formula; space group; system; experiment; theory; calculated band gap Eg [eV]
coloradoite (HgTe); -; (110) surface plane, slab thickness = 4.7 Å; bulk HgTe (zincblende, F-43m): band gap = 0.0 eV (298 K, zero-gap, direct); optB88-vdW; 1.56
hexagonal MgB2; -; (11-20) surface plane, slab thickness = 4.6 Å; bulk MgB2 (P6/mmm): band gap = 0 eV (a metal, no gap); PBEsol; 0.00
ilmenite-type CaSnO3; -; -; band gap = 4.4 eV (powder, optical absorption); HSEsol; 4.36
SnGeTe2Se2; -; sheet; -; PBE+SOC; 0.00
In2GaAl2P5; R3m; (11-20) surface, 8.0 Å film; -; HSE06+D3(BJ); 2.10
Sb; -; (0001) film, ca. 7 Å thick, outermost antimony exchanged for bismuth; -; revPBE; 0.15
monoclinic WMoS2Te2; Cm, no. 8; sheet, 2 monolayers; -; HSE06@PBE; 0.51
HgZnO2; Cmmm; (110) surface, 12.2 Å film; -; PBE; 0.00
tetragonal SnPbSeTe; P4/nmm, no. 129; (100) surface plane, slab thickness = 6.6 Å; -; LAK; 0.33
layered hexagonal AlN; P63/mmc; (0001) surface, 8.4 Å film; bulk AlN (hexagonal): band gap = 6.2 eV (300 K, direct); HSE06@PBE; 4.49
rutile-type SiO2; -; (001) surface plane, slab thickness = 4.0 Å; bulk SiO2 (P42/mnm): optical gap = 8.75 eV (single crystal, 290 K, optical absorption threshold); HSE06@PBE; 3.84
CoSO; P3m1; -; -; PBE+D3(BJ); 0.00
orthorhombic Cs3BrI2; Cmmm, no. 65; (100) surface plane, slab thickness = 12.6 Å; -; PBE0@PBE; 5.04
orthorhombic LiC; Immm, no. 71; (100) surface plane, slab thickness = 9.1 Å; -; HSE06@PBE; 4.66
tetragonal YOCl; -; (100) surface plane, slab thickness = 7.8 Å; -; PBE; 4.42
As2Sb2Br5ClI6; -; sheet; -; PBE0@PBE; 4.40
zinc-blende GaP; F-43m, no. 216; (110) surface plane, slab thickness = 9.6 Å; bulk GaP (F-43m): band gap = 2.2 eV (surface-barrier photoresponse); MS2; 1.15
SnGe2Se3; Cm; (010) surface, 8.0 Å film; -; HSEsol; 1.27
Cs2GeCl6; -; (111) film, ca. 11 Å thick, outermost cesium exchanged for silver; -; HSE06; 2.84
trigonal CdHgZnSe3; P3m1, no. 156; (11-20) surface plane, slab thickness = 6.3 Å; -; PBEsol; 1.24
rhombohedral ordered AlAs0.5Sb0.5; R3m, no. 160; (11-20) surface plane, slab thickness = 10.4 Å; -; PBEsol; 0.43
tetragonal InLiO; P4/mmm, no. 123; -; -; PBEsol; 0.00
orthorhombic BaAg2SnSe4; I222, no. 23; (010) surface plane, slab thickness = 3.9 Å; bulk BaAg2SnSe4 (I222): band gap = 1.42 eV (298 K, diffuse reflectance); HSE06@PBE; 2.67
α-quartz GeO2; P3221, no. 154; -; band gap = 6.6 eV (hexagonal, quartz type); optB86b-vdW; 3.05